First-principles data

| Compound | Space group | System | Functional | Remark | Result | observed |
|---|---|---|---|---|---|---|
| willemite-II silicon nitride | - | [111] axis strained uniaxially by -1% | GFN1-xTB (tight binding) | without LO-TO splitting | top optical phonon 760 cm-1 | unstrained Si3N4 (beta, P63/m): highest zone-centre phonon = 1045 cm⁻¹ (ceramic, 300 K, micro-Raman) |
| Lu2GeSiO7 | Pm | - | BLYP | doubtful: it includes the strain energy of another functional's geometry | energy of formation -2.99 eV/atom | - |
| K4ZnP2 | C2221 | +1.5% biaxial strain in the (001) plane | r2SCAN | - | volume 32.0 Å³/atom | unstrained K4ZnP2 (R-3m): volume = 34.53 Å³/atom (diffraction) |
| Ta4CN | P312 | (11-20) in-plane biaxial strain of -1.6% | PET-MAD-S 1.6 (machine-learned potential) | - | volume 13.3 Å³/atom | - |
| LuSi | Cmcm | - | r2SCAN | doubtful | density of states within about 0.2 eV of the Fermi level 0.419 states/eV per atom; mean Fermi velocity 5.523 10⁵ m/s | - |
| GaB3N2As2 | Pmm2 | - | PBE0@PBE | - | theoretical band gap 1.53 eV | - |
| Sn4SSe3 | Cc | - | optB88-vdW | doubtful: it includes the strain energy of another functional's geometry | energy of formation -0.56 eV/atom | - |
| yttrium monotelluride | P-6m2 | (0001) in-plane biaxial strain of +2.25% | MACE-MPA-0 (machine-learned potential) | without LO-TO splitting | top optical phonon 131 cm-1 | - |
| SrC2-II | C2/c | -2% uniaxial strain along [001] | PBE | - | lowest optical phonon at the zone centre (negative if imaginary) 60.43 cm⁻¹; mean electronic relative permittivity 3.535; long-wavelength refractive index (mean over directions) 1.880 | - |
| ZnCd4SeS4 | Cm | [010] axis strained uniaxially by +1.2% | PBEsol | - | volume 24.1 Å³/atom | - |
| SnSiGe2O8 | P2/m | shear strain of +2.25% between the [001] and [010] directions | PET-MAD-S 1.6 (machine-learned potential) | without LO-TO splitting | top optical phonon 873 cm-1 | - |
| Ge3SiO8 | P2/m | biaxially strained by +2% in the (100) plane, cell otherwise fixed | PW91 | - | hole mass (harmonic mean over directions) 1.477 m_e; energy relative to the unstrained cell 12.50 meV/atom; mean in-plane stress, positive in tension 10.72 GPa | - |